Computed values

* Ni$_{3}$Rh$_{5}$ (Cmmm): GGA-PBEsol G 121 GPa, E 314 GPa
* langasite-type La$_{3}$Ga$_{5}$SnO$_{14}$: r2SCAN meta-GGA G 47 GPa, E 127 GPa
* AsS$_{2}$ (C2): r2SCAN meta-GGA G 7 GPa, E 18 GPa
* ScTaB4 (Immm): r2SCAN meta-GGA G 257 GPa, E 580 GPa
* cubic zinc telluride: r2SCAN meta-GGA G 25 GPa, E 65 GPa; vs experiment: shear modulus = 23.4 GPa, Young's modulus = 61.3 GPa (bulk sample, nanoindentation)
* LaMo$_{5}$O$_{8}$ (P2$_{1}$/c): GGA-PBEsol G 89 GPa, E 235 GPa
* Ca2Nb2O7 (C2/m): r2SCAN meta-GGA G 30 GPa, E 82 GPa
* ScTiNi$_{2}$Sn$_{2}$ (R3m): r²SCAN+rVV10 G 58 GPa, E 151 GPa